compound & space group & system & functional & remark & atomic volume [Å³ per atom] & lab value \\
\hline
monoclinic Ge2SiN4 & Cc, no. 9 & uniaxial strain ∥ [010]: -1% & PET-MAD-S 1.6+D3(BJ) (machine-learned potential) & - & 10.5 & - \\
rhombohedral LaLiH2F2 & R3m, no. 160 & - & SevenNet-l3i5+D3(BJ) (machine-learned potential) & - & 12.4 & - \\
trigonal ordered WS0.5Se1.5 & P-3m1, no. 164 & P-3m1-type order, 20% pairs of dissimilar atoms & SevenNet-l3i5+D3(BJ) (machine-learned potential) & - & 19.3 & - \\
tetragonal ScTaO4 (scandium tantalate) & P-4m2, no. 115 & - & MACE-MPA-0 (machine-learned potential) & - & 10.8 & - \\
orthorhombic In7P3Sb4 & Imm2, no. 44 & uniaxial strain ∥ [100]: +1% & MACE-MPA-0 (machine-learned potential) & - & 31.8 & - \\
HgTe & P3221 & at 1 GPa & DFT (PBEsol) & - & 29.1 & HgTe (F-43m) at ambient pressure: volume = 33.85 Å³/atom (diffraction) \\
monoclinic ordered In0.5Ga0.5N & Cm, no. 8 & uniaxial strain ∥ [001]: +1% & DFT (PBEsol) & - & 13.4 & - \\
trigonal B2NP & P3m1, no. 156 & - & PBE+D3(BJ) & - & 9.8 & - \\
SnSiO4 & P21/c & - & DFT (PBEsol) & - & 9.1 & - \\
orthorhombic ordered PtGe0.5Si0.5 & Pmc21, no. 26 & - & SevenNet-0 (machine-learned potential) & - & 16.4 & - \\
orthorhombic ZrNiSi2 & Pmc21, no. 26 & +1% (100) biaxial strain & DFT (PBEsol) & - & 14.9 & - \\
cubic ScPb2AsO6 & Fm-3m, no. 225 & - & DFT (PBEsol) & - & 12.1 & - \\
NbAs & I41md & +2.4% uniaxial strain along [001] & SevenNet-l3i5 (machine-learned potential) & - & 18.0 & unstrained NbAs (I41md): volume = 17.39 Å³/atom (diffraction) \\
SrHfO3 & Imma & +1.5% biaxial strain in the (001) plane & PET-MAD-S 1.6 (machine-learned potential) & - & 13.9 & - \\
hexagonal HfS2 (hafnium disulfide) & P63mc, no. 186 & - & rev-vdW-DF2 & - & 22.2 & - \\
trigonal PbZrNAs & P3m1, no. 156 & - & rev-vdW-DF2 & - & 22.4 & - \\
BaPd2As2 & P4/mmm & - & PET-OMat-S (machine-learned potential) & doubtful: it relaxed to a cell whose proportions differ from the given one's by over 8% & 22.8 & - \\
wurtzite gallium antimonide & - & at 1 GPa & DFT (PBEsol) & - & 28.0 & - \\
trigonal Co5Ag2Cu & P3m1, no. 156 & - & EAM (force field) & - & 12.9 & - \\
monoclinic Ag2CoSn & Pm, no. 6 & treated as non-magnetic & DFT (PBEsol) & - & 16.2 & - \\
tetragonal Fe (iron) & I4/mmm, no. 139 & uniaxial strain ∥ [100]: +1.6% & DFT (r2SCAN) & - & 11.6 & unstrained Fe (Im-3m): volume = 11.64 Å³/atom (10 K, diffraction) \\
hexagonal ordered TaAs0.5P0.5 & P-6m2, no. 187 & uniaxial strain ∥ [11-20]: +2% & DFT (PBEsol) & - & 16.4 & - \\
orthorhombic InAlNSb & Pmm2, no. 25 & - & RPBE & - & 22.0 & - \\
rhombohedral Y2Ni3PCl & R3m, no. 160 & - & DFT (PBEsol) & - & 16.7 & - \\
cubic FeCo2Si & Fm-3m, no. 225 & -1% (001) biaxial strain & MACE-MPA-0 (machine-learned potential) & - & 11.0 & - \\
cubic PbRuO3 & Pm-3m, no. 221 & - & DFT (PBE) & doubtful & 12.7 & - \\
monoclinic InBN2 & C2/m, no. 12 & - & rev-vdW-DF2 & - & 11.2 & - \\
orthorhombic NbWO4 & Cmmm, no. 65 & - & DFT (PBEsol) & - & 11.3 & - \\
trigonal HfSSe & P3m1, no. 156 & - & PBE+D3(BJ) & - & 23.0 & - \\
rhombohedral ordered CdSe0.5Te0.5 & R3m, no. 160 & - & DFT (PBE) & - & 33.0 & - \\
LuYAl2O6 & P4/mmm & - & MACE-MPA-0 (machine-learned potential) & - & 10.0 & - \\
trigonal ordered In0.25Ga0.75S & P3m1, no. 156 & - & PBE+D3(BJ) & - & 22.7 & - \\